Calculated properties

compound & space group & system & functional & remark & result & observed \\
\hline
LiSeS7 & Cm & - & rVV10 & - & enthalpy of formation -0.3 eV per atom & - \\
kesterite CZTSe & - & -2% biaxial strain in the (001) plane & PET-MAD-S 1.6 (machine-learned potential) & - & mean atomic volume 23 Å³ per atom & unstrained Cu2ZnSnSe4 (I-42m): volume = 22.93 Å³/atom (diffraction) \\
diphosphorus triselenide & P$\bar{3}$m1 & - & HSE06+D3(BJ) & - & computed E$_g$ 0.4 eV & - \\
Zr$_2$AuCu & P4/mmm & - & LDA & - & mean atomic volume 18 Å³ per atom & - \\
TiWS2Te2 & P3m1 & - & r2SCAN+D3(BJ) & - & mean atomic volume 22 Å³ per atom & - \\
2H-tantalum disulfide & - & -3% biaxial strain in the (0001) plane & rVV10 & - & density of states within about 0.2 eV of the Fermi energy 0.764 states/eV per atom; strain energy E$_s$ 29.32 meV per atom; mean in-plane stress σ$_∥$ (positive = tensile) -8.365 GPa & - \\
cubic BaNbO$_3$ & - & - & PBEsol & - & VRH Poisson's ratio 0.281; speed of sound (longitudinal, polycrystalline) 6.781 km/s; shear sound speed (polycrystalline) 3.741 km/s; θ$_D$^el 521.3 K & - \\
ordered InP$_{0.4}$As$_{0.6}$ & Imm2 & - & PET-OMat-S+D3(BJ) (machine-learned potential) & without LO-TO splitting & top zone-centre optical mode 318 cm-1 & - \\
MgScZnPt & P4mm & - & HSE06 & doubtful: it includes the strain energy of another functional's geometry & enthalpy of formation -0.7 eV per atom & - \\
Ag$_2$AuIn & F$\bar{4}$3m & - & HSE06 & - & computed E$_g$ 0.0 eV & - \\
Y$_2$Cu$_3$Al & Cm & - & MACE-MPA-0 (machine-learned potential) & without LO-TO splitting & top zone-centre optical mode 268 cm-1 & - \\
VMoGe$_4$ & C2/m & - & MS-PBEl & - & density of states within about 0.4 eV of the Fermi energy 0.375 states/eV per atom & - \\
Ti3CoIr2Al6 & Cmmm & at 20 GPa & r2SCAN & - & density of states within about 0.4 eV of the Fermi energy 0.542 states/eV per atom & - \\
tetrarooseveltite (bismuth arsenate) & - & - & GW (G0W0 from PBE) & - & computed lowest direct bandgap 4.381 eV & - \\
molybdenum mononitride & P6$_3$/mmc & -2.4% biaxial strain in the (11-20) plane & r2SCAN+SOC & - & mean atomic volume 10 Å³ per atom & unstrained MoN (P63mc): volume = 10.01 Å³/atom (diffraction) \\
TaNb2C3 & P-62c & - & PET-OMAD-S (machine-learned potential) & doubtful: the cell and its end members may not have kept one structure & energy relative to the composition-weighted average of TaC and NbC in their P$\bar{6}$2m forms -11.46 meV per atom & - \\
ScTaP2 & P4/mmm & - & PBEsol & - & direction-averaged ρλ 9.055 10⁻¹⁶ Ω m²; ρλ figure of merit for basal-plane transport 9.328 10⁻¹⁶ Ω m²; ρλ product along [001] 8.553 10⁻¹⁶ Ω m²; VRH Poisson's ratio 0.268; speed of sound (longitudinal, polycrystalline) 6.009 km/s; shear sound speed (polycrystalline) 3.382 km/s & - \\
CuSiNS & P63mc & - & BEEF-vdW & without LO-TO splitting & top zone-centre optical mode 1250 cm-1 & - \\
K$_4$PdP$_2$S$_8$ & P$\bar{1}$ & - & r2SCAN+rVV10 & - & enthalpy of formation -1.1 eV per atom & - \\
YSI & R$\bar{3}$m & - & TM & doubtful: it includes the strain energy of another functional's geometry & enthalpy of formation -2.0 eV per atom & - \\
Li$_2$CdI$_4$ & I$\bar{4}$2m & - & PBEsol & - & enthalpy of formation -1.1 eV per atom & - \\
Y$_2$Ru$_3$Pt & R$\bar{3}$m & - & PBEsol & - & elastic stiffness coefficient c$_{33}$ 296.1 GPa; elastic stiffness coefficient c$_{44}$ 78.82 GPa; VRH Poisson's ratio 0.340; speed of sound (longitudinal, polycrystalline) 5.066 km/s; shear sound speed (polycrystalline) 2.495 km/s; θ$_D$^el 321.5 K & - \\
ordered Zn$_{0.5}$Cd$_{0.5}$O & P4/mmm & +3.6% uniaxial strain along [001] & PBEsol+U & - & wavenumber of the lowest-lying optical phonon at the Brillouin zone centre (negative if imaginary) -220.4 cm-1 & - \\
TiW3 & Immm & - & HSE06 & - & mean atomic volume 16 Å³ per atom & - \\